| compound | space group | system | method | result | observed |
|---|---|---|---|---|---|
| LaRu2B2 | Fddd | - | r²SCAN | shear modulus 59 GPa; Young's modulus 159 GPa | - |
| Bi3OTe3 | P6_3/m | (0001) face | r2SCAN+rVV10 | work function 4.1 eV | - |
| Lu8Y7MoO18(O2)7 | Cm | - | r²SCAN | bulk modulus 152 GPa | - |
| VAl10 intermetallic | Fd-3m | - | r²SCAN | density 2.89 g/cm³; energy above competing phases 25 meV/atom; cohesive energy 3.79 eV/atom; states at Fermi level 0.40 per eV per atom | density = 2.79 g/cm³ (pycnometric) |
| vanadium germanide (VGe) | P2_13 | - | r²SCAN | energy of formation -0.3 eV/atom | - |
| Pt3SnBi2 intermetallic | Cmcm | (110) face | r2SCAN+rVV10 | surface energy 1.0 J/m2 | - |
| Ag(C5H5N)(SCN) | P2_12_12_1 | (102) face, atoms: as cut | r2SCAN+rVV10 | semilocal ionisation energy 4.90 eV; semilocal electron affinity 2.33 eV | - |
| CaSiF6 | R-3 | - | r²SCAN | volume 13 Å³/atom | - |
| ilmenite-type MgMnO3 | - | (0001) face | r²SCAN | surface energy 1.1 J/m2 | - |
| Ga2SeS | P-3m1 | - | an optimally tuned hybrid with spin-orbit coupling | theoretical band gap 2.5 eV | - |
| B2 LuZn | Pm-3m | - | r²SCAN | energy of formation -0.4 eV/atom | - |
| Ag2HgSiSe3S | P1 | (010) face | r²SCAN | surface energy 0.2 J/m2 | - |
| ThW2Si2C | P4/mmm | - | r²SCAN | bulk modulus 213 GPa | - |
| NiAs-type RhBi | - | (10-11) face | the study of adsorption in HSE06+D4 (starting from r2SCAN's structures) | adsorption energy of H by HSE06+D4 -0.28 eV; adsorption energy of CO by HSE06+D4 -1.84 eV; adsorption energy of H less that of CO by HSE06+D4 1.56 eV | - |
| orthorhombic CaF2 | - | pH: 7 | a Pourbaix diagram (r2SCAN, with tabulated energies of ions and oxides) | driving force to decompose in water at pH 7 and 1.23 V 0.19 eV per atom; share of its atoms other than O and H that dissolve or leave as gas at pH 7 and 1.23 V 100 %; volume of the solids with oxygen that it turns into at pH 7 and 1.23 V, over its own 0.0 | - |
| barium strontium zinc oxide (Ba7SrZn16O24) | Fmmm | - | r2SCANh | net moment 0.0 μB/atom | - |